Simulation summary

Nb5RuSi2 in P-4m2 was studied in r²SCAN, where its formation energy from the elements equals -0.5 eV/atom.

Within r²SCAN, SrNiRuSiGe in P-4m2 (superlattice with a 2 + 2 repeat) is found to have a formation energy from the elements of -0.6 eV/atom.

AmI3 in P6_3/m was studied in r²SCAN, where its formation energy from the elements equals -1.5 eV/atom.

MnFeIr4Co2 in Pmmm (2 + 2 superlattice) was studied in r2SCAN+rVV10 (remark: not the ground state; doubtful), where its formation energy from the elements equals -0.1 eV/atom.

Within PET-OMAD-S (machine-learned potential), Pb3NBi in P6_3/mmc is found to have a formation energy from the elements of 0.2 eV/atom.

Within GGA-PBEsol, BaAuSi in P-6m2 is found to have a formation energy from the elements of -0.6 eV/atom.

Ca2CdZnSe2S2 in Pmm2 (superlattice with a 1 + 1 repeat) was studied in HSE, where its formation energy from the elements equals -1.3 eV/atom.

Co10CuPd in P-6m2 (superlattice with a 1 + 1 repeat) was studied in SevenNet-l3i5 (machine-learned potential), where its formation energy from the elements equals 0.0 eV/atom.

Ni2In-type Zr2Al was studied in GGA-PBEsol, where its formation energy from the elements equals -0.4 eV/atom.

Nb2Cd3Ir3 in R-3m (superlattice with a 1 + 1 repeat) was studied in r²SCAN, where its formation energy from the elements equals 0.0 eV/atom.

Within BEEF-vdW, SrCaPd4Al2 in Pmm2 (superlattice with a 1 + 1 repeat) (remark: doubtful: it includes the strain energy of another functional's geometry) is found to have a formation energy from the elements of -0.7 eV/atom.

CaZnOS in P6_3mc was studied in SevenNet-0 (machine-learned potential), where its formation energy from the elements equals -1.9 eV/atom.

AgCuAuI4 in I-4 was studied in HSE (remark: doubtful: it includes the strain energy of another functional's geometry), where its formation energy from the elements equals -0.3 eV/atom.

Within GGA-PBEsol, In4TeS in C2/m (superlattice with a 2 + 2 repeat) is found to have a formation energy from the elements of -0.2 eV/atom.

LaZrCo2Ge2 in P-3m1 was studied in HSE (remark: doubtful: it includes the strain energy of another functional's geometry), where its formation energy from the elements equals -0.5 eV/atom.

Within GGA-PBEsol, ScWFe in Imma is found to have a formation energy from the elements of -0.1 eV/atom.

BaSrGaNbO6 in F-43m (superlattice with a 1 + 1 repeat) was studied in optB88-vdW (remark: doubtful: it includes the strain energy of another functional's geometry), where its formation energy from the elements equals -3.1 eV/atom.

Within PET-OMat-S (machine-learned potential), NaCuClI in P3m1 is found to have a formation energy from the elements of -1.0 eV/atom.

Within GGA-PBEsol, Pd6AlIn in R-3m (superlattice with a 2 + 2 repeat) is found to have a formation energy from the elements of -0.5 eV/atom.

K6OSe2 in P-3m1 was studied in AM05, where its formation energy from the elements equals -1.0 eV/atom.

Within GGA-PBEsol, U2SOTe2 in P21/m (2 + 2 superlattice) is found to have a formation energy from the elements of -1.4 eV/atom.

Within HSE, Ag4InGa in Amm2 (superlattice with a 1 + 1 repeat) is found to have a formation energy from the elements of 0.0 eV/atom.

Within SCAN, CdHgSn2Se2 in Pmma (2 + 2 superlattice) (remark: doubtful: it includes the strain energy of another functional's geometry) is found to have a formation energy from the elements of -0.2 eV/atom.

Within HSE, B2 PdAl in Pm-3m is found to have a formation energy from the elements of -1.0 eV/atom. Experimentally, PdAl (phase not stated) has a formation enthalpy of -185 kJ/mol.

Cr3Mo3Ge2 in R-3 (superlattice with a 2 + 2 repeat) was studied in r2SCAN+rVV10, where its formation energy from the elements equals 0.0 eV/atom.

NaInAs in C2/m was studied in SevenNet-0 (machine-learned potential), where its formation energy from the elements equals -0.4 eV/atom.

Within RPA@r2SCAN, cubic perovskite CaZrO3 is found to have a formation energy from the elements of -3.4 eV/atom. Experimentally, CaZrO3 (Pnma) has a formation enthalpy of -1767 kJ/mol (298 K, Kubaschewski's thermochemical tables).

In2Ga2P2AsSb in C2 (superlattice with a 1 + 1 repeat) was studied in rSCAN, where its formation energy from the elements equals -0.3 eV/atom.

Within mBEEF, Y2BiO2 in I4/mmm (remark: doubtful: it includes the strain energy of another functional's geometry) is found to have a formation energy from the elements of -3.0 eV/atom.

InTe in P6_3/mmc was studied in optPBE-vdW, where its formation energy from the elements equals -0.3 eV/atom. Experiment gives InTe (I4/mcm) a formation enthalpy of -71.2 kJ/mol (298.15 K, direct synthesis in a calorimetric bomb).

Within HSE, AgCO3 in R-3c (remark: doubtful: it includes the strain energy of another functional's geometry) is found to have a formation energy from the elements of -0.7 eV/atom.

MgCoNiIn in F-43m was studied in HSE (remark: doubtful: it includes the strain energy of another functional's geometry), where its formation energy from the elements equals -0.2 eV/atom.